compound  symmetry  system  functional  remark  result  measured
HfTaNbC3 (hafnium tantalum niobium carbide)  C2/c, #15  -  DFT (r2SCAN)  -  shear modulus 219 GPa; Young's modulus 527 GPa  -
TiAl2Si (titanium aluminum silicide)  I4/mmm, #139  (112) surface, slab: large  the study of adsorption in BEEF-vdW (on RPBE's structures)  -  spread of the adsorption energy of H over BEEF-vdW's ensemble 0.08 eV; spread of the adsorption energy of N over BEEF-vdW's ensemble 0.32 eV; spread of the adsorption energy of H less that of N over BEEF-vdW's ensemble 0.25 eV  -
inverse perovskite Sr3PbO(110)  -  -  DFT (r2SCAN)  on (110), N next to Sr, H to O and Sr  barrier to splitting adsorbed NH3 in r2SCAN 0.17 eV; transition-state energy for splitting NH3 in r2SCAN -0.47 eV  -
potassium bismuthate (KBiO3)  Pn-3, #201  -  hybrid DFT (HSE06)  -  net magnetic moment 0.00 μB/atom  -
Sr2Ni2SiP  Cmc21, #36  -  DFT (r2SCAN)  -  formation energy -0.78 eV/atom  -
VSbO5  C2/c, #15  -  r2SCAN+rVV10  -  electron self-trapping energy 0.05 eV; depth of the self-trapped electron's level 0.66 eV; self-trapping energy of an electron on a metal or metalloid 0.05 eV  -
SrZr4SbN2  Cmcm, #63  -  DFT (r2SCAN)  -  density 6.21 g/cm³; energy above competing phases 54 meV/atom; cohesive energy 5.90 eV/atom; states at Fermi level 0.55 per eV per atom  -
Ag3Mg6ZnAl2Te12  I-42m  -  DFT (r2SCAN)  -  net magnetic moment 0.00 μB/atom  -
ilmenite-type NaNbO3  R-3  -  DFT (r2SCAN)  -  volume 12.8 Å³/atom  volume = 12.83 Å³/atom (diffraction)
Ti-Ta-W-Ga compound TiTaWGa  P4/nmm, #129  -  DFT (r2SCAN)  -  theoretical band gap 0.00 eV  -
diarsenic trisulfide (As4S6)  Fd-3m, #227  (211) surface  r2SCAN+rVV10  -  surface energy 0.08 J/m2  -
Zn6Al10B (zinc aluminum boride)  R3m, #160  -  DFT (r2SCAN)  -  theoretical band gap 0.00 eV  -
HfNbC2 (hafnium niobium carbide)  R-3m, #166  (10-14) surface  learned potential, on a structure that it relaxed and DFT didn't  -  adsorption energy of CO by a learned potential, on a structure that it relaxed and DFT didn't -0.66 eV  -
Sc31As10S30  P1, #1  -  r2SCAN+rVV10  -  net magnetic moment 0.00 μB/atom  -
Ti4Sn14IrAsO40  P-1, #2  -  r2SCANh  -  net magnetic moment 0.00 μB/atom  -
Cs-Rb-Pd-In compound Cs2RbPd3In5  P-3m1, #164  -  r2SCAN+rVV10  -  volume 38.9 Å³/atom  -
Al17O21N3  Cm  -  hybrid DFT (HSE06)  -  theoretical band gap 5.80 eV  -
TaN2H2  R3m, #160  -  r2SCAN+rVV10  -  formation energy -0.74 eV/atom  -
CaTi2O4-type magnesium aluminum oxide  -  N-on-O substitution (N_O)  r2SCAN, against HSE06's band edges  -  defect's donor level, below the conduction-band bottom 6.74 eV; depth of N's deepest level 2.43 eV; defect's acceptor level, above the valence-band top 2.43 eV  -
Cs9Rb10In(N3)20  P1, #1  -  r2SCAN+rVV10  -  formation energy -0.21 eV/atom  -
Sc10Zr5Ru10Ag9Ga  I4, #79  -  DFT (PBEsol)  -  net magnetic moment 0.00 μB/atom  -
In31Bi29O (indium bismuth oxide)  Cm, #8  -  r2SCAN+rVV10  -  formation energy -0.05 eV/atom  -
CuSiAsS  R3m  -  hybrid DFT (HSE06)  -  theoretical band gap 1.03 eV  -
Ti-Be-Al compound Ti2BeAl  P4/mmm, #123  (001) surface  DFT (r2SCAN)  -  surface energy 2.31 J/m2  -